1. rhombohedral potassium metaniobate, under biaxial strain of +2% in the (10-10) plane, other dimensions fixed: B3PW91 calculated E$_g$^dir 4.924 eV
2. Mg$_2$ZnAs$_2$ (Ibam): revPBE0 (remark: doubtful) calculated E$_g$^dir 0.994 eV
3. NbO2 (I41/a): r2SCAN meta-GGA calculated E$_g$^dir 0.798 eV
4. lithium hexafluorotitanate (Li$_2$TiF$_6$) (P4$_2$/mnm), at 3 GPa: evGW@r2SCAN calculated E$_g$^dir 11.27 eV
5. Rb$_2$CaMgSb$_2$ (P-4m2): WC calculated E$_g$^dir 1.173 eV
6. alpha-stannous sulfide: r2SCAN meta-GGA calculated E$_g$^dir 1.488 eV [experiment: smallest direct gap = 1.3 eV (alpha-SnS, orthorhombic Pnma, single crystal, 300 K, spectroscopic ellipsometry)]
7. Mg$_2$SnS$_4$ (Cmc2$_1$): HSE06 hybrid DFT calculated E$_g$^dir 2.096 eV [experiment: Mg2SnS4 (orthorhombic, Pnma): band gap = 2.05 eV (approximate)]
8. Al$_2$SnTe (I-42d): HSE06 hybrid DFT calculated E$_g$^dir 1.768 eV, orientationally averaged effective hole mass (harmonic average) 0.215 m0
9. PtS$_2$Cl$_6$ (P-1): B3PW91 calculated E$_g$^dir 3.438 eV
10. Pb$_4$Nb$_2$O$_9$ (P6$_3$/m), in the Ba$_4$Nb$_2$O$_9$ lattice: DFT (PBEsol) calculated E$_g$^dir 2.530 eV
11. XeC$_2$O$_4$F$_2$ (C2/m), at 6 GPa: rVV10 calculated E$_g$^dir 2.855 eV
12. CsSr$_2$BiO$_5$ (Immm): DD-RSH-CAM calculated E$_g$^dir 4.316 eV